DFT results

## K2NiPbO4 (P2/m), spins alternating (100) planes
HISS results
magnetization M: 0.00 Bohr magnetons per atom

## Yb2Eu2Bi2O (I4/mmm), (001)-plane biaxial strain: +1.5%
PBEsol results
remark: 4f moments left out
magnetization M: 2.00 Bohr magnetons per atom

## CoNi2Pd (P4/mmm), constrained to the CoPt2Pd lattice
PBEsol results
magnetization M: 0.87 Bohr magnetons per atom

## CoPd (P4/nmm)
PBEsol+SOC results
magnetization M: 1.03 Bohr magnetons per atom
experimental value: CoPd (alloy, Fm-3m): saturation moment per atom 1.165 μB (magnetic induction)

## CoNi4 (I4/mmm), on the lattice of RhNi4
HSE12s results
magnetization M: 1.13 Bohr magnetons per atom

## MgCr2TaO6 (R3)
HSE06 results
magnetization M: 0.50 Bohr magnetons per atom

## CoNi5Cu4 (P4/mmm), -2.4% [100] uniaxial strain, lateral dimensions fixed
r²SCAN results
magnetization M: 0.37 Bohr magnetons per atom

## Co2Cu4AgPt (Pmm2)
PBEsol results
magnetization M: 0.46 Bohr magnetons per atom

## Co4Pd (I4/mmm), +1.5% equibiaxial strain in (100), other strain components zero
PBEsol results
magnetization M: 1.45 Bohr magnetons per atom

## Fe2Co2Cu5Au3 (Cm), constrained to the Fe2Co2Ni5Au3 lattice
r²SCAN results
magnetization M: 0.82 Bohr magnetons per atom

## RuAg7 (I4/mmm)
PBEsol results
magnetization M: 0.00 Bohr magnetons per atom

## Mo3InO9 (P6mm), [0001] axis strained uniaxially by +2.4%
HSE06 results
magnetization M: 0.08 Bohr magnetons per atom